Within r²SCAN, Pd2Co3Fe5 (P4/mmm, No. 123) is found to have a magnetization M of 2.10 Bohr magnetons per atom. Within r²SCAN+SOC, Th3Ge2 (P4/mbm) (-2.25% biaxial strain in the (001) plane, other dimensions held) is found to have a density of states N(E) averaged over approximately EF ± 0.2 eV of 0.779 states/eV per atom. MoNbS2Se2 (P3m1, No. 156) (-1.6% (0001) biaxial strain) was studied in GGA-PBE, where its density of states N(E) averaged over approximately EF ± 0.2 eV equals 0.458 states/eV per atom. Within GGA-PBEsol, IrRu6 (P-3m1, No. 164) (+1.6% (10-10) biaxial strain) is found to have a volume of 13.7 Å3/atom. FeGa2Se4 (I-42m) was studied in GGA-PBEsol, where its magnetization M equals 0.00 Bohr magnetons per atom. In the lab, MgCr2O4 (I41/amd) shows an ordered moment of 2.08 μB (for Cr, neutron diffraction). Within PBEsol+U, magnesium chromite (MgCr2O4) (I4_1/amd, No. 141) is found to have a maximum spin magnetic moment on a single atom of 2.767 Bohr magnetons. 8H-zinc(II) sulfide (+1.5% [0001] uniaxial strain, lateral dimensions fixed) was studied in SevenNet-0 (machine-learned potential), where its strain energy equals 1.763 meV per atom and its uniaxial stress (tension positive) equals 1.845 GPa. Within GGA-PBE, TiCs3F7 (P4/mbm, No. 127) (+1.2% (001) biaxial strain) is found to have a (001) out-of-plane strain of -1.016 %. tantalum(V) oxide (Ta2O5) (Pbam, No. 55) was studied in vdW-DF2, where its structural energy difference relative to the I4/mmm form equals -78.25 meV per atom. GaInS2 (P-6m2, No. 187) was studied in rev-vdW-DF2, where its lattice parameter a equals 3.744 Å, its c-axis lattice parameter equals 15.83 Å, its density ρ equals 4.299 g/cm³, its mean nearest-neighbor separation equals 2.451 Å and its minimum pair distance r_min around Ga sites equals 2.392 Å. Within HSE, Hf2N2S (P-3m1) is found to have a calculated E_gap of 1.74 eV. Within rev-vdW-DF2, Ge6O (P-31m, No. 162) is found to have a formation enthalpy of 0.13 eV/atom. In experiments on In2Au (Fm-3m), the volume is 22.91 Å³/atom (diffraction). fluorite-type In2Au was studied in CHGNet 0.3.0 (machine-learned potential), where its volume equals 25.0 Å3/atom. Within LDA, Fe2BiScO6 (R3, No. 146) (-4.5% (0001) biaxial strain) (remark: doubtful: the run may have ended in a false, metastable or unconverged electronic or spin state) is found to have a volume of 10.2 Å3/atom. Within EAM (force field), Co8WTaTi2 (R3m, No. 160) is found to have an incompressibility of 184 GPa. Cd2SeTe (P3m1, No. 156) (+3% (0001) biaxial strain) was studied in bond-order (force field), where its volume equals 31.8 Å3/atom.